According to GW (G₀W₀@PBEsol), AlB3N4 (space group P-6m2, #187) has a calculated band-gap energy of 5.22 eV.
At the PBE+D3 level, ordered Sn0.5Ge0.5 (space group R3m, #160) (+1.6% isotropic strain within the (0001) plane) shows a calculated band-gap energy of 0.00 eV.
At the PET-MAD-S 1.6 (machine-learned potential) level, YSc2N3 (space group P-3m1, #164) shows a bulk modulus B of 171 GPa.
At the PBE+D3(BJ) level, LiGeH3O3 (space group Pna21, #33) shows a calculated band-gap energy of 3.56 eV.
At the Stillinger-Weber (force field) level, GaN (gallium(III) nitride) (+2.4% isotropic strain within the (11-20) plane) shows a strain-induced change in total energy of 15.70 meV per atom and a mean in-plane stress (negative in compression) of 8.984 GPa.
According to GGA-PBEsol, a nanosheet of C (carbon) (uniaxial strain εyy = +4.8%, y in-plane and ⊥ shortest lattice vector) (remark: without LO-TO splitting) has a highest-frequency Γ mode without LO–TO splitting of 1514 cm⁻¹.
According to GW (G₀W₀@LDA), 2H-tungsten disulphide has a calculated band-gap energy of 1.46 eV. Experimentally, it has a band gap of 1.35 eV (2H, single crystal, 300 K, indirect, optical absorption).
At the GGA-PBEsol level, GeTaCSn (space group P3m1) shows a density of states N(E) averaged over approximately EF ± 0.2 eV of 0.646 states/eV per atom.
At the rev-vdW-DF2 level, Sr2NbTiO6 (space group P4/mmm, #123) (+3% isotropic strain within the (110) plane) (remark: doubtful: the k-mesh, or the interpolation on it, may be too coarse) shows a density of states N(E) averaged over approximately EF ± 0.2 eV of 0.202 states/eV per atom.
According to GGA-PBEsol, Ga2AsBi (space group R3m, #160) has an atomic volume of 27.2 A^3/atom.
According to SevenNet-0 (machine-learned potential), NbCr2Ta3C6 (space group P3) has a lowest optical phonon frequency at Γ (imaginary shown as negative) of 78.06 cm⁻¹.
At the GGA-PBE level, h-scandium mononitride (space group P63/mmc, #194) shows a bulk modulus B of 161 GPa. When ScN (Fm-3m) is measured, the bulk modulus is 221 GPa (powder, synchrotron XRD in a diamond anvil cell to 53.9 GPa).
At the HSE06@PBE level, Al2BP3 (space group P3m1, #156) shows a calculated min. direct gap of 1.829 eV.
At the LAK level, Sr2ZrSnO6 (space group I4/m, #87) shows an electron band mass of 0.55 m_0.
At the GGA-PBE level, LiFeNbO4 (space group Imma, #74) (nonmagnetic calculation) shows an atomic volume of 10.4 A^3/atom.
According to GGA-PBE, ScMn4Ga4Al4 (space group I4/mmm, #139) has a highest spin magnetic moment among all atomic sites of 1.970 μ_B.
At the r²SCAN level, LaCuSTe (space group P21/c, #14) (-1.5% isotropic strain within the (010) plane) shows a hole effective mass (harmonic mean over directions) of 0.345 m_0, a strain-induced change in total energy of 4.152 meV per atom and a mean in-plane stress (negative in compression) of -1.791 GPa.
At the GGA-PBEsol level, Ta2N (ditantalum nitride) (space group P-3m1, #164) shows an atomic volume of 13.2 A^3/atom.
According to PET-OMAD-S (machine-learned potential), InAl2As3 (space group P3m1, #156) has a VRH shear modulus G of 30.58 GPa, an aggregate Young's modulus Y (VRH) of 78.79 GPa, an elastic modulus C11 of 108.5 GPa, an elastic modulus C12 of 41.94 GPa, an elastic modulus C13 of 34.06 GPa and an elastic modulus C33 of 121.4 GPa.
At the LDA (VWN) level, NiPd (space group R-3m, #166) (at p = 3 GPa) shows a density of states N(E) averaged over approximately EF ± 0.2 eV of 1.637 states/eV per atom, an average electron speed at the Fermi level of 2.891 10⁵ m/s, a spin polarization near EF of -73.08 % and a highest spin magnetic moment among all atomic sites of 0.790 μ_B.
According to WC, ordered AlP0.5Sb0.5 (space group R3m, #160) has an electron band mass of 0.14 m_0.
At the rSCAN level, antifluorite dirhodium phosphide shows a formation energy of -0.79 eV/atom.
At the PBE+SOC level, rock-salt germanium monotelluride shows a VRH Poisson's ratio of 0.176, a longitudinal wave velocity of the polycrystalline aggregate of 4.103 km/s, a polycrystalline shear wave velocity of 2.573 km/s and an elastic Debye temperature θD of 280.2 K. Measurements on GeTe (R3m) find a Poisson's ratio of 0.27 (resonant ultrasound spectroscopy at room temperature), a longitudinal speed of sound of 3437 m/s, or 3.437 km/s and a transverse speed of sound of 1.74 km/s (polycrystal, 300 K, resonant ultrasound). Measurements on GeTe (trigonal, distorted NaCl, R3m) find a Debye temperature of 205 K (calorimetric, 3-D Debye fit to heat capacity, 50 K to room temperature).
According to PET-OMAD-S (machine-learned potential), Hf2NbO6 (space group P-3m1, #164) (ε_[1-100] = +0.75%, uniaxial) has a strain-induced change in total energy of 0.452 meV per atom and an axial stress under uniaxial loading (tensile positive) of 1.811 GPa.